1. Rb$_{5}$Gd$_{2}$Sc$_{3}$O$_{10}$ in P2/c: an estimate of Ce³⁺'s light (r²SCAN+U ΔSCF and a learned potential's force constants) estimated Ce³⁺ Stokes shift 0.34 eV, predicted full width at half maximum of each of the two Ce³⁺ emission sub-bands at 300 K 257 meV
2. NaLi2Gd2AlSi2O8F4 in Ibca: an estimate of Ce³⁺'s light (r²SCAN+U ΔSCF and a learned potential's force constants) estimated Ce³⁺ Stokes shift 0.38 eV, predicted full width at half maximum of each of the two Ce³⁺ emission sub-bands at 300 K 262 meV
3. CaZn(CO3)2 in P-4: an estimate of Ce³⁺'s light (PBEsol ΔSCF and a learned potential's force constants) estimated Ce³⁺ Stokes shift 0.32 eV, predicted full width at half maximum of each of the two Ce³⁺ emission sub-bands at 300 K 241 meV
4. Ba$_{2}$Sr$_{2}$Be$_{2}$(CN$_{2}$)$_{3}$N$_{2}$ in P4/mbm: an estimate of Ce³⁺'s light (PBEsol ΔSCF and a learned potential's force constants) estimated Ce³⁺ Stokes shift 0.38 eV, predicted full width at half maximum of each of the two Ce³⁺ emission sub-bands at 300 K 247 meV